Computed values

Within revPBE+D3, Cu$_2$Y in Imma, #74 is found to have a bulk modulus of 96 GPa.
Within PBE0, wurtzite cadmium(II) sulfide in P6$_3$mc, #186 is found to have a calculated band gap of 2.8 eV. When it is measured, the band gap is 2.5 eV.
Within revPBE, rhombohedral titanium(III) fluoride is found to have a spin moment of Ti of 0.73 μB.
Heusler AlTiCo$_2$ was studied in GGA-PBEsol, where its energy of formation equals -0.6 eV/atom. In the lab, it shows a formation enthalpy of -220 kJ/mol (powder, 298 K, high-temperature direct synthesis calorimetry).